chalcopyrite AgGaS2 [I-42d] (+1.5% uniaxial strain along [001], other dimensions held) was studied in DFT-PBEsol, where its softest optical mode frequency at q = 0 (negative if unstable) equals 38.17 1/cm.
strontium dicarbide [C2/m] was studied in GW (G0W0@r2SCAN), where its computed lowest direct bandgap equals 4.750 eV.
dihafnium sulfide [P6<sub>3</sub>/mmc] was studied in DFT-r2SCAN (remark: doubtful), where its N(E) within ~0.2 eV of E<sub>F</sub> equals 0.423 states/eV per atom.
hafnium diselenide [Pnma] was studied in DFT-HSE06, where its computed lowest direct bandgap equals 0.839 eV. Measurements on HfSe2 (1T, P-3m1) find a smallest direct gap of 2.02 eV (reflectivity).
B7NAs6 [I-4m2] was studied in GFN1-xTB (tight binding), where its mean atomic volume equals 12 Å3/atom.
Within DFT-PBEsol, CaPN [P2<sub>1</sub>/m] is found to have a mean atomic volume of 16 Å3/atom.
Ca2Cd3Se4Te [Cm] (+2.25% uniaxial strain along [100]) was studied in DFT-r2SCAN, where its softest optical mode frequency at q = 0 (negative if unstable) equals 33.84 1/cm.
Within DFT-r2SCAN, MoTiSi<sub>4</sub> [F222] is found to have a formation energy of -0.5 eV/atom.
Ti<sub>2</sub>Ge [P4/nmm] was studied in WC, where its N(E) within ~0.2 eV of E<sub>F</sub> equals 0.910 states/eV per atom.
TlHg<sub>2</sub>LiSe<sub>4</sub> [I-42m] was studied in DFT-r2SCAN, where its hole effective mass m<sub>h</sub>* harmonically averaged over directions equals 0.164 m_e and its frequency of the highest optical mode at Γ in the computed cell equals 334.1 1/cm.
Li3Sb [Fm-3m] (+1% biaxial strain in the (001) plane) was studied in GW (G0W0@PBE), where its computed lowest direct bandgap equals 3.154 eV. Measurements on Li3Sb (Fm-3m) find a smallest direct gap of 3.1 eV (film, optical).
Within DFT-r2SCAN, CoSi<sub>2</sub>Al<sub>6</sub> [P-62m] is found to have a D<sub>calc</sub> of 3.378 g/cm3, a nearest-neighbor distance averaged over all atoms of 2.458 Å, a lattice constant a of 6.536 Å, a c lattice constant of 3.680 Å and a ⟨d<sub>NN</sub>⟩ (Si site, 9-fold coordination) of 2.681 Å.